Simulation summary

triclinic C14H6Mn2O6 [P-1, triclinic] by HSE06+D3 => computed bandgap 3.95 eV
orthorhombic As2 La4 P1 Sb1 [Cmmm, orthorhombic], -1.5% (001) biaxial strain by HSE06 => computed bandgap 0.00 eV
rhombohedral B7 N5 P2 [R3m, rhombohedral] by r2SCAN => computed bandgap 0.00 eV
wurtz-stannite AgCd2GaS4, uniaxial strain ∥ [001]: -1.2% by HSE12s => computed bandgap 2.40 eV; vs lab value: unstrained AgCd2GaS4 (Pmn21): band gap = 2.28 eV (single crystal, 297 K, optical absorption edge)
cubic Ba2 Mg1 O6 Se1 [Fm-3m, cubic], +2.4% (001) biaxial strain by DD-r2SCANH => computed bandgap 3.23 eV
triclinic C7H9NO2S [P1, triclinic], at 1 GPa by HSE06+D3 => computed bandgap 5.08 eV
orthorhombic Co2 Cr2 Nb3 V1 [Cmmm, orthorhombic] by HSE12s => computed bandgap 0.00 eV
orthorhombic Fe5 Ga3 [Cmmm, orthorhombic] by r2SCAN => computed bandgap 0.00 eV